Calculated properties

- LiMn6O12 (space group P1): r2SCAN meta-GGA mean atomic volume 10.8 Å³ per atom
- ScNiAl$_{2}$ intermetallic (space group #63): r2SCAN meta-GGA G-modulus 73 GPa, Young's modulus E 180 GPa
- CaPbTi2O6 (space group Pmc21): HSE06 hybrid DFT calculated smallest valence-to-conduction band separation at the same k-point 3.55 eV, calculated band gap with SOC 3.32 eV
- Li$_{2}$CaGeO$_{4}$ (space group #121): HSE06 hybrid DFT mean atomic volume 10.9 Å³ per atom [experimental value: volume = 10.89 Å³/atom (diffraction)]
- Cu2HgSiS4 (space group Pmn21), temperature: 300, mass of: Hg, mass: 112.4: Boltzmann equation in r2SCAN, with Hg's mass set to 112.4 r2SCAN Boltzmann-transport lattice thermal conductivity κ$_{lat}$ at 300 K, averaged over x, y and z, with the mass of one element artificially changed 1.85 W/m-K, largest eigenvalue of κ$_{lat}$ (r2SCAN, phonon BTE, T = 300 K, one element's mass altered) 2.07 W/m-K, lattice thermal conductivity along the least conductive direction at 300 K (BTE, r2SCAN, one element's atomic mass modified) 1.63 W/m-K, r2SCAN-BTE phonon thermal conductivity anisotropy factor (highest/lowest direction) at 300 K after changing the atomic mass of one element 1.27, mean phonon thermal conductivity of the isotopically pure crystal at 300 K from the Boltzmann transport equation in r2SCAN, with the mass of one element altered 1.85 W/m-K, mean relative phonon linewidth at 300 K (BTE, r2SCAN, one element's mass changed) 4.18 %
- hexagonal InGaO$_{3}$: PBEsol, with HSE06's band energies n-type weighted mobility μ$_{n}$(m$_{d}$*/m$_{0}$)^(3/2) 42 cm2/V·s, μ$_{e}$ ∥ c in a uniaxial crystal 300 cm2/V·s
- BaLu$_{2}$O$_{4}$ (barium lutetium oxide) (space group #63): PBE0 calculated VBM–CBM gap 5.16 eV
- Li$_{2}$TaN$_{2}$F (space group #164): optB86b-vdW ΔE$_{f}$ -1.81 eV atom⁻¹
- CdGaSbSe (space group #160): r2SCAN+rVV10 ΔE$_{f}$ -0.45 eV atom⁻¹
- γ-Ge3N4 (space group Fd-3m): Meep, on r2SCAN with the gap of HSE06 zone efficiency of a planar lens at 532 nm 57.3 %
- AuGa intermetallic (space group #62): r2SCAN meta-GGA ΔE$_{f}$ -0.21 eV atom⁻¹
- Si$_{2}$BP (space group #122): r2SCAN meta-GGA density 2.67 g cm⁻³, ΔE vs. competing phases 38 meV atom⁻¹, E$_{coh}$ 4.93 eV atom⁻¹
- HfTeO$_{5}$ (space group #15), start: r²SCAN, carriers: electrons: G0W0 from r2SCAN G0W0 electron effective mass along the lightest direction 0.35 mₑ, m$_{e}$* (G0W0, heaviest direction) 1.17 mₑ, assured G0W0 electron DOS effective mass 0.62 mₑ, n-type Fermi surface complexity factor N$_{v}$*K* from G0W0 1.2, assured electron complexity factor (G0W0) 1.2
- MnFeO$_{3}$ (manganese iron oxide) (space group #73): r2SCAN+U MFP above which phonons contribute half of κ$_{L}$ at 300 K from the Boltzmann transport equation with r²SCAN+U 81.7 nm, relative weight of four-phonon processes in the scattering of heat-conducting phonons at 300 K (r2SCAN+U Boltzmann transport) 3.5 %
- Hf4CO (space group P21/c): r2SCAN meta-GGA ΔE$_{f}$ -1.30 eV atom⁻¹
- AgTeO$_{3}$ (space group #11): r2SCAN meta-GGA density 6.83 g cm⁻³, ΔE vs. competing phases -7 meV atom⁻¹, E$_{coh}$ 3.53 eV atom⁻¹